Calculated properties

LaCuTi2O6 (space group P4/mmm) / DFT (PBE) / average volume per atom: 11.8 Å³ per atom
AsSbSeTe2, sheet, +1.5% biaxial strain in its plane / hybrid DFT (HSE06) / IP: 5.39 eV
dicesium trisulfide (space group Cmc2_1, #36) / PET-MAD-S 1.6 (machine-learned potential) / wavenumber of the lowest-lying optical phonon at the Brillouin zone centre (negative if imaginary): 32.40 1/cm
Ni2LaP2 (space group I4/mmm, #139) / DFT (PBEsol) / average volume per atom: 14.9 Å³ per atom [lab value: volume = 15.47 Å³/atom (diffraction)]
GaCuBTe4 (space group I-4, #82) / WC / N(E) within ~0.2 eV of EF: 0.395 states/eV per atom
ordered Ga0.5Al0.5P0.5As0.5 (space group Pmm2, #25), (001) plane strained biaxially by -0.5% / DFT (PBEsol) / static εr: 12.5
ordered Cd0.25Hg0.75S0.25Te0.75 (space group Pmm2, #25), +1.5% uniaxial strain parallel to [100] / PET-OMAD-S (machine-learned potential) (remark: without LO-TO splitting) / top zone-centre optical mode: 232 1/cm
antimony sesquioxide (space group Pccn, #56), (001) plane strained biaxially by +4.5% / DFT (PBEsol) / orientationally averaged effective hole mass (harmonic average): 1.154 m₀ / ⟨σ∥⟩ (tension positive): 2.666 GPa